Calculated properties

| formula | symmetry | case | theory | average volume per atom [Å³/atom] | lab value |
|---|---|---|---|---|---|
| LaGaO3 | Imma | +0.75% biaxial strain in the (010) plane | PET-MAD-S 1.6 (machine-learned potential) | 11.9 | unstrained LaGaO3 (Pnma): volume = 11.74 Å³/atom (diffraction) |
| hexagonal Au$_{10}$BaSr | P6/mmm | under uniaxial strain of -0.8% in the [0001] direction | PET-MAD-S 1.6 (machine-learned potential) | 21.9 | - |
| Sr2TiSnO6 | P4mm | +1.5% biaxial strain in the (001) plane | MACE-MPA-0 (machine-learned potential) | 13.4 | - |
| trigonal MgO$_3$Zn$_2$ | P3m1 | (0001) plane strained biaxially by -0.75% | DFT-PBE | 12.2 | - |
| hexagonal O$_2$Si | P6$_2$22 | under uniaxial strain of -0.75% in the [0001] direction | DFT-PBE | 14.0 | unstrained O2Si (P6222): volume = 13.23 Å³/atom (diffraction) |
| hexagonal GePd$_4$Ti | P$\bar{6}$m2 | at 6 gigapascals | DFT-PBEsol | 14.3 | - |
| wurtzite GaSb | P6$_3$mc | - | PET-OMat-S (machine-learned potential) | 30.0 | - |
| monoclinic SSe$_7$Sn$_2$Zr$_2$ | Cm | - | PBE+D3(BJ) | 24.8 | - |
| orthorhombic GeO$_3$Pb | Cmcm | - | MACE-MPA-0+D3(BJ) (machine-learned potential) | 12.5 | GeO3Pb (R-3): volume = 17.08 Å³/atom (293 K, diffraction) |
| tetragonal CaH$_2$ | P4/nmm | at 16 gigapascals | PET-MAD-S 1.6+D3(BJ) (machine-learned potential) | 9.3 | CaH2 (Pnma) at ambient pressure: volume = 11.98 Å³/atom (diffraction) |
| tetragonal BiGeSbSe$_4$ | I$\bar{4}$m2 | at 8 gigapascals | DFT-PBEsol | 23.4 | - |
| Fe8CuNi3 | P-3m1 | at 4 GPa | MACE-MPA-0 (machine-learned potential) | 11.4 | - |
| orthorhombic SeSn$_2$Te | Pmc2$_1$ | - | rVV10 | 31.7 | - |
| rhombohedral CuGaO$_2$ | R3m | - | SevenNet-l3i5 (machine-learned potential) | 12.4 | CuGaO2 (R-3m): volume = 11.32 Å³/atom (diffraction) |
| TiMoN2 | P-6m2 | P-6m2 order with 12% unlike pairs | DFT-PBE | 9.9 | - |
| tetragonal C$_2$NbZr | P4/mmm | - | PET-MAD-S 1.6 (machine-learned potential) | 12.1 | - |